{"compound": "Ti4SnBiN2", "space_group": "P-6m2", "method": "r²SCAN", "cell parameter a [Å]": 3.240, "c-axis length [Å]": 13.18, "ρ_calc [g/cm3]": 7.581, "mean nearest-neighbour distance [Å]": 2.328, "min. internuclear distance [Å]": 2.110}
{"compound": "LaMoO4", "space_group": "No. 15", "system": "sulfur at the oxygen position (4-fold site), 1 in 16", "method": "r²SCAN", "cell parameter a [Å]": 7.297, "cell length b [Å]": 11.94, "c-axis length [Å]": 5.188, "mean shortest interatomic distance from the doping site [Å]": 2.289, "volumetric strain based on volume per atom [%]": 5.611}
{"compound": "RuB2", "space_group": "Pmmn", "method": "r²SCAN", "cell parameter a [Å]": 2.873, "cell length b [Å]": 4.645, "c-axis length [Å]": 4.038, "observed": "a = 2.865, b = 4.645, c = 4.045 Å (diffraction, on the paper's own axes)"}
{"compound": "TiTaC2", "space_group": "No. 99", "system": "zirconium at the tantalum position (site 3 of 3), 1 in 12", "method": "r²SCAN", "cell parameter a [Å]": 3.124, "c-axis length [Å]": 13.22, "average bond length at the dopant site (6 nearest neighbors) [Å]": 2.252, "volumetric strain based on volume per atom [%]": 0.781}
{"compound": "BaAg3Sb2", "space_group": "No. 12", "method": "r²SCAN", "cell parameter a [Å]": 17.63, "cell length b [Å]": 4.674, "c-axis length [Å]": 8.383, "ρ_calc [g/cm3]": 7.464, "mean nearest-neighbour distance [Å]": 2.931, "β (conventional cell) [°]": 114.8}
{"compound": "Ti2NbMo3", "space_group": "No. 5", "system": "hafnium at the molybdenum position (next to 6 Mo, 4 Nb and 4 Ti), 1 in 12", "method": "r²SCAN", "cell parameter a [Å]": 4.419, "cell length b [Å]": 13.86, "c-axis length [Å]": 3.220, "average bond length at the dopant site (14 nearest neighbors) [Å]": 3.005, "volumetric strain based on volume per atom [%]": 1.568}
{"compound": "Zr2TaRh", "space_group": "No. 123", "system": "tin at the tantalum position, 1 in 8", "method": "r²SCAN", "cell parameter a [Å]": 3.288, "c-axis length [Å]": 7.032, "average bond length at the dopant site (14 nearest neighbors) [Å]": 3.166, "volumetric strain based on volume per atom [%]": 0.331}
{"compound": "antifluorite lithium oxide", "system": "hydrogen at the oxygen position, 1 in 16", "method": "r²SCAN", "cell parameter a [Å]": 4.606, "average bond length at the dopant site (8 nearest neighbors) [Å]": 2.105}
{"compound": "V2Mo2Al3", "space_group": "No. 166", "method": "r²SCAN", "cell parameter a [Å]": 4.340, "c-axis length [Å]": 18.60}
{"compound": "Sn3Ge3Si8", "space_group": "R3m", "method": "r²SCAN", "cell parameter a [Å]": 4.054, "c-axis length [Å]": 69.71}
{"compound": "PtAgCu6", "space_group": "No. 123", "system": "lithium at the silver position, 1 in 4", "method": "r²SCAN", "cell parameter a [Å]": 3.702, "c-axis length [Å]": 7.341, "average bond length at the dopant site (12 nearest neighbors) [Å]": 2.584, "volumetric strain based on volume per atom [%]": -1.050}
{"compound": "shandite-type Pd3Pb2Se2", "method": "r²SCAN", "cell parameter a [Å]": 6.009, "c-axis length [Å]": 14.62, "observed": "a = 5.893, c = 14.621 Å (diffraction)"}
{"compound": "sodium orthothioborate", "space_group": "No. 15", "system": "arsenic at the sulfur position (site 2 of 2), 1 in 12", "method": "HSE06", "cell parameter a [Å]": 11.92, "cell length b [Å]": 6.677, "c-axis length [Å]": 8.566, "mean shortest interatomic distance from the doping site [Å]": 1.980, "volumetric strain based on volume per atom [%]": 2.209}
{"compound": "cubic Laves phase TiCr2", "system": "copper at the chromium position, 1 in 16", "method": "r²SCAN", "cell parameter a [Å]": 6.827, "average bond length at the dopant site (6 nearest neighbors) [Å]": 2.460, "volumetric strain based on volume per atom [%]": 0.122}
{"compound": "Cs3AuO", "space_group": "P63/mmc", "system": "N substituting for O, 1 in 6", "method": "r²SCAN", "cell parameter a [Å]": 7.896, "c-axis length [Å]": 7.097, "average bond length at the dopant site (6 nearest neighbors) [Å]": 2.918, "volumetric strain based on volume per atom [%]": 0.884}
{"compound": "Ba3InSe4Br", "space_group": "Fmmm", "system": "Sb substituting for Se, 1 in 16", "method": "HSE06", "cell parameter a [Å]": 12.47, "cell length b [Å]": 12.45, "c-axis length [Å]": 15.07, "mean shortest interatomic distance from the doping site [Å]": 2.707, "volumetric strain based on volume per atom [%]": 1.696}
{"compound": "BaIr2Sn2", "space_group": "Cmme", "method": "r²SCAN", "cell parameter a [Å]": 6.492, "cell length b [Å]": 6.503, "c-axis length [Å]": 11.02}
{"compound": "Hf4Co7Ge6", "space_group": "No. 229", "system": "tantalum at the hafnium position, 1 in 8", "method": "r²SCAN", "cell parameter a [Å]": 7.763, "average bond length at the dopant site (12 nearest neighbors) [Å]": 2.742, "volumetric strain based on volume per atom [%]": -0.609}
{"compound": "Mg3S2Se", "space_group": "No. 71", "system": "tellurium at the sulfur position, 1 in 18", "method": "r²SCAN", "cell parameter a [Å]": 3.763, "cell length b [Å]": 5.330, "c-axis length [Å]": 11.30, "average bond length at the dopant site (6 nearest neighbors) [Å]": 2.800, "volumetric strain based on volume per atom [%]": 1.763}
{"compound": "HfAuCu4", "space_group": "No. 216", "system": "scandium at the hafnium position, 1 in 4", "method": "r²SCAN", "cell parameter a [Å]": 6.893, "average bond length at the dopant site (16 nearest neighbors) [Å]": 2.897, "volumetric strain based on volume per atom [%]": 0.170}
{"compound": "digallium pentatelluride", "space_group": "No. 87", "system": "aluminum at the tellurium position (4-fold site), 1 in 20", "method": "r²SCAN", "cell parameter a [Å]": 8.098, "c-axis length [Å]": 6.914, "average bond length at the dopant site (4 nearest neighbors) [Å]": 2.760, "volumetric strain based on volume per atom [%]": -1.375}
{"compound": "ordered In0.5Ga0.5As0.5Sb0.5", "space_group": "No. 17", "system": "bismuth at the antimony position, 1 in 8", "method": "r²SCAN", "cell parameter a [Å]": 6.128, "cell length b [Å]": 6.167, "c-axis length [Å]": 6.109, "average bond length at the dopant site (4 nearest neighbors) [Å]": 2.774, "volumetric strain based on volume per atom [%]": 0.606}
{"compound": "zircon-type scandium vanadate", "system": "tin at the scandium position, 1 in 6", "method": "r²SCAN", "cell parameter a [Å]": 6.785, "c-axis length [Å]": 6.163, "average bond length at the dopant site (8 nearest neighbors) [Å]": 2.268, "volumetric strain based on volume per atom [%]": 0.895}
{"compound": "CoSi4", "space_group": "No. 152", "system": "germanium at the silicon position (site 2 of 3), 1 in 24", "method": "r²SCAN", "cell parameter a [Å]": 5.728, "c-axis length [Å]": 7.255, "average bond length at the dopant site (7 nearest neighbors) [Å]": 2.576, "volumetric strain based on volume per atom [%]": 0.817}